{"compound": "AsIn₆NP₄", "space_group": "#146", "system": "(0001) in-plane biaxial strain of +1%", "method": "SevenNet-l3i5+D3(BJ) (machine-learned potential)", "remark": "without LO-TO splitting", "top zone-centre optical mode [1/cm]": 384}
{"compound": "CuLuSi", "space_group": "#186", "method": "PET-MAD-S 1.6 (machine-learned potential)", "remark": "doubtful; without LO-TO splitting", "top zone-centre optical mode [1/cm]": 323}
{"compound": "GaTaTiW", "space_group": "#216", "method": "HSE06", "remark": "without LO-TO splitting", "top zone-centre optical mode [1/cm]": 250}
{"compound": "ordered CdS₀.₅Te₀.₅", "space_group": "#31", "system": "under an applied pressure of 2 GPa", "method": "Stillinger-Weber (force field)", "remark": "without LO-TO splitting", "top zone-centre optical mode [1/cm]": 370}
{"compound": "GeHg₂Te₄", "space_group": "#82", "method": "MACE-MPA-0+D3(BJ) (machine-learned potential)", "remark": "without LO-TO splitting", "top zone-centre optical mode [1/cm]": 199}
{"compound": "MgMoO₆RaSr", "space_group": "#216", "method": "HSE06", "remark": "without LO-TO splitting", "top zone-centre optical mode [1/cm]": 812}
{"compound": "Al₂Ru", "space_group": "#139", "system": "under uniaxial strain of +2.25% in the [001] direction", "method": "PET-OMAD-S (machine-learned potential)", "remark": "without LO-TO splitting", "top zone-centre optical mode [1/cm]": 413}
{"compound": "CaLa₂Zn", "space_group": "#123", "method": "PET-OMat-S (machine-learned potential)", "remark": "without LO-TO splitting", "top zone-centre optical mode [1/cm]": 136}
{"compound": "AuZn₅", "space_group": "#189", "method": "PET-OMat-S (machine-learned potential)", "remark": "without LO-TO splitting", "top zone-centre optical mode [1/cm]": 166}
{"compound": "9R-BaO₃Ru", "space_group": "#166", "method": "PBEsol", "remark": "without LO-TO splitting", "top zone-centre optical mode [1/cm]": 671, "observed": "highest zone-centre phonon = 625 cm⁻¹ (9-layer polytype, single crystal, 300 K, Raman scattering)"}
{"compound": "Ge₃RhSr", "space_group": "#107", "method": "SevenNet-0 (machine-learned potential)", "remark": "without LO-TO splitting", "top zone-centre optical mode [1/cm]": 205}
{"compound": "ordered Mg₀.₅Zn₀.₅BeS₂", "space_group": "#111", "system": "(001) in-plane biaxial strain of +2%", "method": "B3PW91", "remark": "without LO-TO splitting", "top zone-centre optical mode [1/cm]": 542}
{"compound": "Al₆CuGe₂", "space_group": "#189", "method": "PBEsol", "remark": "without LO-TO splitting", "top zone-centre optical mode [1/cm]": 317}
{"compound": "Y2ZnSnN4", "space_group": "Pm", "method": "PBEsol", "remark": "without LO-TO splitting", "top zone-centre optical mode [1/cm]": 604}
{"compound": "KLa2NbO6", "space_group": "C2/m", "system": "+3% biaxial strain in the (010) plane, other dimensions held", "method": "PBEsol", "remark": "without LO-TO splitting", "top zone-centre optical mode [1/cm]": 760}
{"compound": "Cu2Sb-type AlGeMn", "space_group": "#129", "system": "under uniaxial strain of -2% in the [001] direction", "method": "PBEsol", "remark": "without LO-TO splitting", "top zone-centre optical mode [1/cm]": 355}